DFT results

Within AM05, Al4 B1 Sb5 (Cm) is found to have a volume per atom of 26.9 Å^3/atom.
Within r²SCANh, Al3 In3 N1 P5 (P3m1) (uniaxial strain ε = +0.5% along [1-100]) is found to have a volume per atom of 21.2 Å^3/atom.
Within HSE, Al1 Ta8 (I4/mmm) is found to have a volume per atom of 17.9 Å^3/atom.
Br1 Cl1 H2 Na4 O2 (Pm) (uniaxial strain ε = -3% along [010]) was studied in PET-OMat-S (machine-learned potential), where its volume per atom equals 16.5 Å^3/atom.
Ti2ZnPb (P4/mmm) was studied in PET-MAD-S 1.6 (machine-learned potential), where its volume per atom equals 17.9 Å^3/atom.
Within MS2, CsBaHgSb (F-43m) is found to have a volume per atom of 39.6 Å^3/atom.
Within TM, Al1 As1 In2 P2 (P3m1) ((0001) in-plane biaxial strain of -1.5%) is found to have a volume per atom of 23.9 Å^3/atom.
Within GGA-PBEsol, Ba2 Co1 Fe1 Mn2 P4 (C222) is found to have a volume per atom of 17.4 Å^3/atom.
Within GGA-PBEsol, Cd1 In1 Pd3 Si1 (R3m) is found to have a volume per atom of 16.3 Å^3/atom.
Within r²SCAN, Cs1 Li1 Te2 Zn1 (I-4m2) is found to have a volume per atom of 31.7 Å^3/atom.
BaSnF6 (Fm-3m) (+0.8% biaxial strain in the (001) plane) was studied in r²SCAN, where its volume per atom equals 24.0 Å^3/atom.
Within MS1, Ti3AuN (Pm-3m) (+3% biaxial strain in the (001) plane) is found to have a volume per atom of 14.5 Å^3/atom.
As2 Cd1 (I4_122) was studied in HSE, where its volume per atom equals 25.5 Å^3/atom.
Within revTPSS, Ti3In (Pm-3m) is found to have a volume per atom of 17.4 Å^3/atom.
Within HSE, Ga1 Hf3 Ir6 Zn2 (Immm) is found to have a volume per atom of 15.5 Å^3/atom.
Cl1 F2 I1 K2 (I4mm) was studied in r²SCAN0, where its volume per atom equals 25.1 Å^3/atom.
Within PET-MAD-S 1.6 (machine-learned potential), α-PbO2-type TiO2 is found to have a volume per atom of 10.2 Å^3/atom. When TiO2 (P42/mnm) is measured, the volume is 10.41 Å³/atom (diffraction).
Within GGA-PBEsol, Ge1 Ir1 Si1 (Pmn2_1) is found to have a volume per atom of 16.1 Å^3/atom.
Within HSE, In3 V1 Zr2 (R-3m) is found to have a volume per atom of 21.1 Å^3/atom.
Cs2 Mg2 S4 Sr1 (C2/m) was studied in DFT-LDA, where its volume per atom equals 27.5 Å^3/atom.
Ag2 Hg1 O4 (I4_1/a) was studied in PET-OMat-S+D3(BJ) (machine-learned potential), where its volume per atom equals 13.1 Å^3/atom.
Within GGA-PBEsol, Al1 C4 Ta2 Ti1 (P2/m) is found to have a volume per atom of 10.4 Å^3/atom.
Within PET-MAD-S 1.6 (machine-learned potential), Ag2 Cu1 Sn1 (I4/mmm) is found to have a volume per atom of 17.3 Å^3/atom.
Au2 Mg1 Sc1 (Fm-3m) was studied in DFT-LDA, where its volume per atom equals 17.5 Å^3/atom.